DFT results

Task: estimate the r2SCAN+U result for La3Mn2As2F7 in P4mm.
Answer: average volume per atom 20 A^3/atom

Q: What does r2SCAN+rVV10 give for orthorhombic GaTaO$_{4}$ (gallium orthotantalate) in P2$_{1}$2$_{1}$2?
A: The average volume per atom is 11 A^3/atom.

Q: What does HSE06 hybrid DFT give for orthorhombic ScOF (scandium oxide fluoride) in Pbcm?
A: The average volume per atom is 11 A^3/atom.
In the lab, ScOF (P21/c) shows a volume of 11.46 Å³/atom (diffraction).

Task: estimate the r2SCAN meta-GGA result for orthorhombic ZnNiPt$_{2}$O$_{6}$ in Cmmm.
Answer: average volume per atom 11 A^3/atom

Q: What does r2SCAN+U give for orthorhombic Tl$_{2}$CuNiCl$_{6}$ in Cmcm?
A: The average volume per atom is 23 A^3/atom.

Q: What does r2SCAN+rVV10 give for Cs2Ta(O2)F5 in P1?
A: The average volume per atom is 18 A^3/atom.

Q: What does r2SCAN meta-GGA give for orthorhombic YZr$_{2}$CuGa$_{2}$ in Cmcm?
A: The average volume per atom is 20 A^3/atom.

Task: estimate the r2SCAN+rVV10 result for cubic CsCdCl3 in Pm-3m.
Answer: average volume per atom 28 A^3/atom
In the lab, it shows a volume of 28.12 Å³/atom (diffraction).

Task: estimate the r2SCAN meta-GGA result for orthorhombic SrCaAg in Cmcm.
Answer: average volume per atom 37 A^3/atom

Q: What does r2SCAN meta-GGA give for cubic CeIrSi in P2$_{1}$3?
A: The average volume per atom is 21 A^3/atom.
Measurements on it find a volume of 20.75 Å³/atom (diffraction).

Q: What does r2SCAN+U give for Mn5F6 in R-3m?
A: The average volume per atom is 21 A^3/atom.

Task: estimate the r2SCAN meta-GGA result for tetragonal KCuMnTe$_{2}$ in I-4m2.
Answer: average volume per atom 28 A^3/atom

Task: estimate the r2SCAN meta-GGA result for AgNiAsO4 in R-3.
Answer: average volume per atom 13 A^3/atom

Q: What does r2SCAN meta-GGA give for orthorhombic Ca$_{2}$PtAl in Amm2?
A: The average volume per atom is 26 A^3/atom.

Q: What does r2SCAN meta-GGA give for tetragonal Ca$_{2}$Be$_{3}$O$_{5}$ in P-42$_{1}$m?
A: The average volume per atom is 11 A^3/atom.

Q: What does r2SCAN+rVV10 give for hexagonal CsCdSb in P-6m2?
A: The average volume per atom is 40 A^3/atom.

Task: estimate the r2SCAN meta-GGA result for orthorhombic La$_{2}$YGe$_{6}$ in Amm2.
Answer: average volume per atom 23 A^3/atom

Task: estimate the r2SCAN meta-GGA result for RbPaF6 in Fm-3m.
Answer: average volume per atom 30 A^3/atom
In experiments on RbPaF6 (Cmme), the volume is 17.73 Å³/atom (diffraction).

Q: What does DFT (PBE) give for rhombohedral K(NH$_{3}$)BH$_{4}$ in R3m?
A: The average volume per atom is 11 A^3/atom.

Q: What does r2SCAN+D4 give for tetragonal LiRhH$_{8}$ in I-4?
A: The average volume per atom is 8 A^3/atom.

Task: estimate the r2SCAN+rVV10 result for Pt3BrCl5 in P1.
Answer: average volume per atom 23 A^3/atom

Task: estimate the r2SCAN meta-GGA result for Y3Pd2Si in Pnma.
Answer: average volume per atom 23 A^3/atom

Q: What does r2SCAN meta-GGA give for Mn2GeO6 in P21?
A: The average volume per atom is 9 A^3/atom.

Task: estimate the r2SCAN meta-GGA result for orthorhombic LiFePO$_{4}$ (lithium iron(II) phosphate) in Cmcm.
Answer: average volume per atom 10 A^3/atom
Experimentally, LiFePO4 (Pnma) has a volume of 10.41 Å³/atom (diffraction).

Q: What does HSE06 hybrid DFT give for triclinic Ra$_{4}$TiSi$_{3}$O$_{12}$ in P1?
A: The average volume per atom is 18 A^3/atom.

Task: estimate the r2SCAN meta-GGA result for monoclinic GaAlO$_{3}$.
Answer: average volume per atom 10 A^3/atom

Q: What does r2SCAN meta-GGA give for rhombohedral GdYb$_{3}$O$_{4}$F in R3m?
A: The average volume per atom is 14 A^3/atom.

Q: What does DFT (PBE) give for FeRh3N in P4/mmm?
A: The average volume per atom is 13 A^3/atom.

Task: estimate the r2SCAN+rVV10 result for monoclinic Cs$_{2}$BaBr$_{4}$ in Cc.
Answer: average volume per atom 38 A^3/atom

Q: What does r2SCAN meta-GGA give for rhombohedral CoFe$_{2}$V$_{3}$O$_{8}$ in R-3m?
A: The average volume per atom is 10 A^3/atom.

Task: estimate the HSE06 hybrid DFT result for monoclinic TlBaO$_{2}$Br in C2/m.
Answer: average volume per atom 25 A^3/atom

Task: estimate the HSEsol result for tetragonal RbCdP in P4/nmm.
Answer: average volume per atom 27 A^3/atom